Computed values

Within HSE06+D3, SeBr3 (space group Cm) (on the lattice of TeBr3) is found to have a theoretical smallest direct gap of 2.301 eV.
Within rev-vdW-DF2, W3MoS8 (space group Imm2) (-1.5% uniaxial strain along [100]) is found to have a theoretical smallest direct gap of 1.483 eV. As measured, Mo0.25W0.75S2 (alloy, P63/mmc) has an optical gap of 1.9 eV (1 layer, reflectance contrast at room temperature).
Pb7SSe5Te (space group R3m) (-1.5% uniaxial strain along [0001]) was studied in DFT-HSE06, where its theoretical smallest direct gap equals 0.803 eV.
tetragonal TaNaO3 was studied in HSE06@PBE, where its theoretical smallest direct gap equals 4.548 eV. In experiments on TaNaO3 (orthorhombic perovskite, Pnma), the band gap is 4.0 eV.
In4GaScN6 (space group P3) was studied in LAK, where its theoretical smallest direct gap equals 1.358 eV.
Within SCAN0, kesterite Cu2CdSnSe4 (space group I-4) is found to have a theoretical smallest direct gap of 1.262 eV. Experimentally, Cu2CdSnSe4 (tetragonal, I-42m) has a band gap of 0.89 eV.
TiPb2O4 (space group I4/mmm) (at 12 GPa) was studied in DFT-r2SCAN, where its theoretical smallest direct gap equals 1.750 eV.
Within DFT-HSE06, Ge4SeTe3 (space group Cm) is found to have a theoretical smallest direct gap of 0.657 eV.
C10H10Cl4N2Pt (space group C2/m) was studied in HISS, where its theoretical smallest direct gap equals 2.588 eV.
Sn2ScLiO6 (space group R3) was studied in DFT-HSE06, where its theoretical smallest direct gap equals 4.503 eV.
SiGe7 (space group P-4m2) (at 4.5 GPa) was studied in DFT-HSE06, where its theoretical smallest direct gap equals 1.008 eV.
Within DFT-HSE06, Cu2CdGeTe4 (space group I-42m) (+2.4% biaxial strain in the (001) plane) is found to have a theoretical smallest direct gap of 0.592 eV, an energy relative to the unstrained cell of 6.143 meV/atom and a mean in-plane stress, positive in tension of 1.391 GPa.
Within DFT-HSE06, Al4B2N2As3P (space group P1) (at 15 GPa) is found to have a theoretical smallest direct gap of 0.654 eV and a median energy of the optical transitions of 6.285 eV.
Within B3LYP, chalcopyrite ZnSiAs2 (+1.2% uniaxial strain along [001]) is found to have a theoretical smallest direct gap of 2.278 eV. Experiment gives unstrained ZnSiAs2 (I-42d) a smallest direct gap of 2.12 eV (300 K, reflectance spectra).
Al2In2PAs3 (space group Cmm2) (+3% biaxial strain in the (001) plane, other dimensions held) was studied in DFT-r2SCAN, where its theoretical smallest direct gap equals 1.046 eV.
AlPO4 (space group Cmcm) was studied in DD-RSH-CAM, where its theoretical smallest direct gap equals 9.809 eV.
Within DFT-PBEsol, Ag2SrS2 (space group I41/amd) is found to have a theoretical smallest direct gap of 1.906 eV.
Within DFT-HSE06, Ag4ScGaB2S8 (space group C2) is found to have a theoretical smallest direct gap of 3.052 eV.
Within DFT-HSE06, ScAgS2 (space group P3m1) is found to have a theoretical smallest direct gap of 3.067 eV, a shear modulus (Hill average) of 23.46 GPa, a Young's modulus (Hill average) of 63.39 GPa, an elastic constant C11 of 112.7 GPa, an elastic constant C12 of 44.51 GPa and an elastic constant C13 of 51.15 GPa.
C8H2F4O4 (space group C2/m) (at 4.5 GPa) was studied in DFT (LDA), where its theoretical smallest direct gap equals 3.973 eV.
C10H8N2S (space group P-1) (at 3 GPa) was studied in HSE06+D3(BJ), where its theoretical smallest direct gap equals 4.047 eV and its hole mass (harmonic mean over directions) equals 2.442 m_e.
Within DFT-HSE06, GaTl2Cs3O6 (space group C2/m) is found to have a theoretical smallest direct gap of 2.613 eV.
HgAuCsS2 (space group Cmme) was studied in DFT-HSE06, where its theoretical smallest direct gap equals 2.736 eV.
Within mBJ, Ac2SeH4 (space group R-3m) is found to have a theoretical smallest direct gap of 3.840 eV.
Within rVV10, C6H22N2O6P2 (space group P21/c) is found to have a theoretical smallest direct gap of 6.092 eV.
Within DFT-HSE06, Cs6TeSO8F2 (space group F-43m) (+1.5% biaxial strain in the (111) plane) is found to have a theoretical smallest direct gap of 4.116 eV, an energy relative to the unstrained cell of 1.082 meV/atom and a mean in-plane stress, positive in tension of 0.575 GPa.
Within DFT-r2SCAN, antiperovskite SnCa3O (space group Pm-3m) is found to have a theoretical smallest direct gap of 0.150 eV.
Al3Ga3S6TeSe2 (space group Cm) (+1% biaxial strain in the (001) plane) was studied in DFT-HSE06, where its theoretical smallest direct gap equals 1.718 eV, its hole mass (harmonic mean over directions) equals 0.775 m_e, its energy relative to the unstrained cell equals 1.042 meV/atom and its mean in-plane stress, positive in tension equals 0.786 GPa.
Ga3Se2S (space group P3m1) was studied in HSE06+D3(BJ), where its theoretical smallest direct gap equals 1.932 eV and its hole mass (harmonic mean over directions) equals 0.329 m_e.
Within DFT-PBEsol, PbCdMg2SeTe3 (space group Pm) is found to have a theoretical smallest direct gap of 1.501 eV.
Ti2Pt3S3Se7 (space group P3m1) (on the lattice of Zr2Pt3S3Se7) was studied in r2SCAN+D3(BJ) (remark: doubtful: the gap is so narrow that the bands may be crossed or inverted), where its theoretical smallest direct gap equals 0.034 eV.
Within evGW0@PBEsol, Hf2TeOH2Br2 (space group Pm) is found to have a theoretical smallest direct gap of 2.410 eV and a median energy of the optical transitions of 6.696 eV.